First-principles data

CePdGe (Pnma)
functional: DFT-r2SCAN
mean atomic volume: 21.0 Å^3/atom

Pd₂Sn (Pnma, no. 62)
functional: DFT-r2SCAN
mean atomic volume: 16.8 Å^3/atom

BaHgS₂ (R-3m, no. 166)
functional: r²SCAN+rVV10
mean atomic volume: 38.2 Å^3/atom
expt.: BaHgS2 (Pmc21): volume 27.86 Å³/atom (296 K, diffraction)

RbGeICl2 (Cm)
functional: r²SCAN+rVV10
mean atomic volume: 34.7 Å^3/atom

Ca3NiN (Pm-3m)
functional: DFT-r2SCAN
mean atomic volume: 21.8 Å^3/atom

Cs₂LuF₅ (Amm2, no. 38)
functional: PBE0
mean atomic volume: 20.5 Å^3/atom

Pt₂Ga₃ (P-3m1, no. 164)
functional: DFT-r2SCAN
mean atomic volume: 16.4 Å^3/atom
expt.: volume 15.95 Å³/atom (diffraction)

Zn₂Pt₃O₈ (C2/m, no. 12)
functional: DFT-r2SCAN
mean atomic volume: 11.6 Å^3/atom